PrPdTl (P-62m): theory against experiment

Volume. Calculations give 23.96 Å³/atom with r²SCAN. Experiment gives 23.27 Å³/atom (diffraction).